Task: estimate the OFR2 result for sulvanite-type copper niobium selenide.
Answer: lattice constant a 5.601 Å
Measurements on Cu3NbSe4 (P-43m) find a = 5.655 Å (powder XRD).

Task: estimate the r2SCANh result for rhombohedral RbTbSe2 (rubidium terbium selenide) (R-3m) (on the r2SCAN+rVV10 structure) (remark: 4f levels left out).
Answer: calculated electronic band gap 2.79 eV